Within MACE-MPA-0 (machine-learned potential), ScCu<sub>2</sub>GaO<sub>4</sub> [P312] is found to have a bulk modulus of 132 GPa. Within DFT-PBE, MgSiN<sub>2</sub> [P3m1] is found to have a bulk modulus of 150 GPa. Experiment gives MgSiN2 (Pna21) a bulk modulus of 184 GPa (powder). Within DFT-r2SCAN, open-framework Si (Si24) is found to have a bulk modulus of 85 GPa. Experiment gives Si (Cmcm) a bulk modulus of 91 GPa (powder, synchrotron X-ray diffraction in a diamond anvil cell). ordered CdS<sub>0.4</sub>Se<sub>0.4</sub>Te<sub>0.2</sub> [I-4m2] was studied in Stillinger-Weber (force field), where its bulk modulus equals 53 GPa. GaAlP2 [P-4m2] (on the lattice of GaAlAs2) was studied in DFT-PBE, where its bulk modulus equals 43 GPa. Within DFT-PBEsol, antiperovskite Sc<sub>3</sub>BIn (remark: doubtful: differences from other cells or methods may come from unequal k-meshes, smearings or other settings) is found to have a bulk modulus of 83 GPa. Within DFT-PBEsol, NbAs [I4<sub>1</sub>md] is found to have a bulk modulus of 177 GPa. In experiments on it, the bulk modulus is 179.6 GPa (tetragonal, powder, 300 K, high-pressure XRD). EuPdCdZn [F-43m] was studied in MACE-MPA-0 (machine-learned potential), where its bulk modulus equals 52 GPa. Within MACE-MPA-0 (machine-learned potential), AgCuHg [Imma] is found to have a bulk modulus of 69 GPa. VNbN<sub>2</sub> [P-3m1] was studied in DFT (LDA), where its bulk modulus equals 356 GPa. Within PET-OMat-S (machine-learned potential), ordered W<sub>0.5</sub>Mo<sub>0.5</sub>Si<sub>2</sub> [P2] is found to have a bulk modulus of 205 GPa. Within MACE-MPA-0 (machine-learned potential), Fe<sub>5</sub>Co<sub>4</sub>Pd [P4/mmm] is found to have a bulk modulus of 191 GPa. Within PET-OMAD-S (machine-learned potential), ordered Al<sub>0.25</sub>Ga<sub>0.75</sub>Sb<sub>0.25</sub>P<sub>0.75</sub> [R3m] is found to have a bulk modulus of 70 GPa. SnGe7 [P-43m] (on the lattice of SnSi7) was studied in DFT-r2SCAN, where its bulk modulus equals 108 GPa. La<sub>3</sub>InO [Pm-3m] (keeping the Pr<sub>3</sub>InO lattice) was studied in DFT-PBEsol, where its bulk modulus equals 112 GPa. Within PET-OMAD-S+D3(BJ) (machine-learned potential), Ca<sub>3</sub>SiS [Imma] is found to have a bulk modulus of 46 GPa. Within DFT (LDA), TiMo [Cmmm] is found to have a bulk modulus of 205 GPa. Ca<sub>2</sub>FeH<sub>6</sub> [Fm-3m] (keeping the Ca<sub>2</sub>OsH<sub>6</sub> lattice) was studied in DFT-PBE, where its bulk modulus equals 41 GPa. Within DFT-r2SCAN, LiGa<sub>3</sub> [Pm-3m] (keeping the LuGa<sub>3</sub> lattice) is found to have a bulk modulus of 32 GPa. Within PET-MAD-S 1.6 (machine-learned potential), V<sub>2</sub>W<sub>3</sub>N<sub>5</sub> [P-6m2] is found to have a bulk modulus of 329 GPa. KLaNBr [R3m] was studied in AM05, where its bulk modulus equals 43 GPa. ordered ZnSn<sub>0.5</sub>Ge<sub>0.5</sub>O<sub>3</sub> [R3] was studied in SevenNet-0 (machine-learned potential), where its bulk modulus equals 146 GPa. Within PET-OMat-S (machine-learned potential), CoNiGeSi [P21] is found to have a bulk modulus of 170 GPa. Co<sub>3</sub>Cu<sub>3</sub>Sb<sub>2</sub> [P4mm] was studied in PET-OMat-S (machine-learned potential), where its bulk modulus equals 124 GPa. Li<sub>5</sub>AgCl<sub>6</sub> [P-3m1] was studied in PET-MAD-S 1.6 (machine-learned potential), where its bulk modulus equals 36 GPa. TiWAl6 [C2/m] was studied in PET-MAD-S 1.6 (machine-learned potential), where its bulk modulus equals 128 GPa. NaSbF<sub>6</sub> [Fm-3m] was studied in DFT-PBE, where its bulk modulus equals 25 GPa. Within GFN1-xTB (tight binding), CdPt<sub>7</sub> [Fm-3m] is found to have a bulk modulus of 186 GPa. Within GFN1-xTB (tight binding), NbW<sub>3</sub>S<sub>4</sub>Se<sub>4</sub> [P3m1] is found to have a bulk modulus of 57 GPa. ordered Mg<sub>0.75</sub>Zn<sub>0.25</sub>O [Pm-3m] was studied in DFT-PBEsol, where its bulk modulus equals 168 GPa. Within MACE-MPA-0 (machine-learned potential), Cs2MoCdF6 [Fm-3m] is found to have a bulk modulus of 17 GPa. HfN [Fm-3m] (keeping the TiN lattice) was studied in DFT-r2SCAN, where its bulk modulus equals 606 GPa. Experiment gives unstrained HfN (rock salt, Fm-3m) a bulk modulus of 306 GPa.